Calculations on Ga2Mg3O6 [R3m, #160] (-2.4% isotropic strain within the (0001) plane) with r²SCAN yield a lowest optical phonon frequency at Γ (imaginary shown as negative) of 62.36 cm^-1, a mean clamped-ion dielectric constant of 3.271, a n∞ (orientational average) of 1.808 and a birefringence (ne − no) of -0.037.
With r²SCAN, we obtain for LiNaSe [F-43m, #216] an enthalpy of formation of -1.31 eV atom⁻¹.
With r²SCAN, we obtain for platinum [P6_3/mmc, #194] a density of states within about 0.2 eV of the Fermi energy of 1.645 states/eV per atom, a mean Fermi velocity ⟨vF⟩ of 3.594 10⁵ m/s, an isotropically averaged Drude plasma energy of 7.052 eV, a basal-plane Drude plasma energy ħω_p of 7.944 eV, a Drude ħω_p (c-axis component) of 4.795 eV and a ⟨ρλ⟩ (orientational average) of 4.646 10⁻¹⁶ Ω m². As measured, Pt (Fm-3m) has a plasma energy of 5.15 eV (Drude fit by eye to infrared optical constants) and a plasma energy of 5.1 eV.
Calculations on Al2Te3 [Imm2] with HSE06 yield a computed smallest direct gap of 1.806 eV. As measured, Al2Te3 (hexagonal, P63mc) has a band gap of 2.2 eV.
With LDA, we obtain for Al2IrRu3Ti2 [P4/mmm, #123] a V/N of 13.4 Å³ per atom.
Calculations on MoPd5 [P-62m, #189] with PBEsol yield a basal-plane resistivity scaling figure of merit (ρ0λ) of 12.53 10⁻¹⁶ Ω m², a ρλ figure of merit for c-axis transport of 12.85 10⁻¹⁶ Ω m², a Hill-averaged Poisson ratio of 0.370, a polycrystalline longitudinal sound velocity of 5.149 km s⁻¹, an aggregate shear-wave velocity VS of 2.337 km s⁻¹ and a ΘD (elastic) of 321.5 K.
With LDA, we obtain for Ti3In [Pm-3n] an enthalpy of formation of -0.22 eV atom⁻¹.
With PBEsol, we obtain for 6H-zinc(II) sulfide a static dielectric constant of 8.9. In experiments on ZnS (phase not stated), the static permittivity is 8.7 (polycrystal, static (0 Hz)).